DFT results

## chromium molybdenum nitride Cr₂MoN₃ (P-62m), P-62m configuration, 50% heteroatomic pairs
DFT-PBE results
cell length a: 4.769 Å
unit cell dimension c: 2.687 Å
density: 7.590 g/cm3
average nearest-neighbor distance ⟨dNN⟩: 2.071 Å

## H4MnO2BrCl (Cm), +0.5% uniaxial strain along [010]
DFT (r2SCAN) results
remark: doubtful
harmonic average of the effective mass of holes over crystal directions: 1.858 mₑ

## titanium niobium carbide TiNbC₂ (P-6m2)
DFT-PBE results
density of electronic states g(E) within roughly 0.2 eV on either side of the Fermi level: 0.662 states/eV per atom
Fermi-surface average of vF: 2.819 10⁵ m/s

## hafnium zirconium titanium nitride Hf₃Zr₂TiN₆ (C2/m), +2.4% uniaxial deformation along [001]
PET-OMAD-S (machine-learned potential) results
strain energy Es: 6.255 meV/atom
uniaxial stress σ (positive in tension): 7.502 GPa

## cadmium tantalum oxide CdTaO₃ (Pm-3m)
vdW-DF results
calculated band gap Eg: 0.00 eV

## beta-quartz germanium dioxide (P6₂22), at 12 GPa
rigid-ion Morse (force field) results
remark: doubtful: it relaxed to a cell whose proportions differ from the given one's by over 8%
average volume per atom: 15.6 Å^3/atom
observed: GeO2 (P42/mnm) at ambient pressure: volume = 9.26 Å³/atom (diffraction)

## Ag3Pd3Sn2 (P-6m2)
DFT (r2SCAN) results
density of electronic states g(E) within roughly 0.2 eV on either side of the Fermi level: 0.408 states/eV per atom

## Nb₂SeS (P-6m2)
PET-MAD-S 1.6 (machine-learned potential) results
formation enthalpy: -0.89 eV/atom

## WTi3Se5Te3 (P3m1)
DFT-PBE results
density of electronic states g(E) within roughly 0.4 eV on either side of the Fermi level: 0.526 states/eV per atom

## CrW₂CN₂ (Imm2)
DFT-PBEsol results
remark: not the ground state
average volume per atom: 9.7 Å^3/atom

## Ga₂AlAsSb₂ (P3m1)
DFT-PBEsol results
average volume per atom: 26.8 Å^3/atom

## NaYZr2O6 (Amm2), at 3 GPa
HSE06@PBE results
calculated band gap Eg: 4.97 eV

## magnesium zinc oxide MgZnO₂ (P3m1)
DFT (LDA) results
average volume per atom: 11.5 Å^3/atom

## lanthanum lutetium aluminum oxide LaLuAl₂O₆ (P-3m1)
SevenNet-l3i5 (machine-learned potential) results
isotropic shear modulus μ (Hill approximation): 63.65 GPa
VRH Young's modulus: 168.8 GPa
elastic constant C11: 202.2 GPa
elastic constant C12: 116.4 GPa
elastic constant C13: 146.2 GPa
elastic constant C33: 263.3 GPa

## In₅P₂As₃ (Imm2), +0.75% equibiaxial strain in (010)
optB88-vdW results
calculated band gap Eg: 0.00 eV
observed: In5P2As3 (alloy, F-43m): band gap = 0.79 eV (film, 77 K, photoluminescence)

## SiGe (P3m1), at 2 GPa
hybrid DFT (HSE06) results
calculated band gap Eg: 1.06 eV
observed: Si0.5Ge0.5 (alloy, amorphous): optical gap = 1.45 eV (film, hydrogenated a-Si,Ge:H, about 50 at.% Ge, glow discharge, Tauc plot)

## gallium phosphide
DFT-PBEsol results
calculated minimum direct energy gap: 1.811 eV
observed: smallest direct gap = 2.78 eV (E0 end point of the alloy series)

## lithium indium fluoride LiInF₄ (R-3m)
PET-MAD-S 1.6+D3(BJ) (machine-learned potential) results
formation enthalpy: -2.88 eV/atom

## Pb₂CO₂ (I-4m2)
MACE-MPA-0+D3(BJ) (machine-learned potential) results
remark: without LO-TO splitting
highest optical phonon frequency at Γ: 512 cm⁻¹

## B2 SiRu
MACE-MPA-0 (machine-learned potential) results
K0: 308 GPa

## Pt-Ga-Al compound Pt₄Ga₇Al (Amm2)
PET-OMat-S (machine-learned potential) results
remark: without LO-TO splitting
highest optical phonon frequency at Γ: 248 cm⁻¹

## AgInPCl (P3m1), +1.5% equibiaxial strain in (10-10)
DFT-PBE results
strain energy Es: 2.582 meV/atom
half-trace of the in-plane stress tensor (compression negative): 1.044 GPa

## barium zirconium titanium oxide Ba₂ZrTiO₆ (P4/mmm)
SevenNet-l3i5 (machine-learned potential) results
remark: without LO-TO splitting
highest optical phonon frequency at Γ: 668 cm⁻¹

## bismuth selenide (Pnma), -4.5% equibiaxial strain in (010)
rev-vdW-DF2 results
remark: doubtful
harmonic average of the effective mass of holes over crystal directions: 1.776 mₑ
observed: unstrained Bi2Se3 (R-3m): hole mass = 0.12 m_e

## CaZn2P2 (P-3m1), +1% biaxial strain in the (0001) plane
DFT-PBEsol results
remark: doubtful
static εr: 19.4

## GeSi₂O₆ (C2), +1% equibiaxial strain in (001)
DFT-PBEsol results
longest Ge bond length in the first coordination shell: 1.743 Å
perpendicular strain ε⊥ along the (001) normal: -0.336 %

## SnTeO₄ (Cmmm)
DFT (LDA) results
effective mass of electrons: 0.44 mₑ

## beryllium cadmium oxide Be₃CdO₄ (Pm)
rSCAN results
calculated minimum direct energy gap: 2.252 eV

## rubidium tin oxide Rb₂SnO₂ (P2₁2₁2₁), -0.5% equibiaxial strain in (001)
PBE0@PBE results
calculated band gap Eg: 3.81 eV

## cesium iodide (Pm-3m), fixed TlI cell
GW (G0W0 from PBEsol) results
calculated minimum direct energy gap: 5.539 eV
observed: CsI (B2 (CsCl type), Pm-3m): band gap = 6.4 eV (at zero pressure)

## Pt-Pd compound PtPd₂ (I4/mmm)
DFT (r2SCAN) results
remark: without LO-TO splitting
highest optical phonon frequency at Γ: 195 cm⁻¹

## cesium cobalt trichloride (P6₃/mmc), (0001)-layered antiferromagnetic order
DFT-PBE results
density: 3.488 g/cm3
average nearest-neighbor distance ⟨dNN⟩: 2.693 Å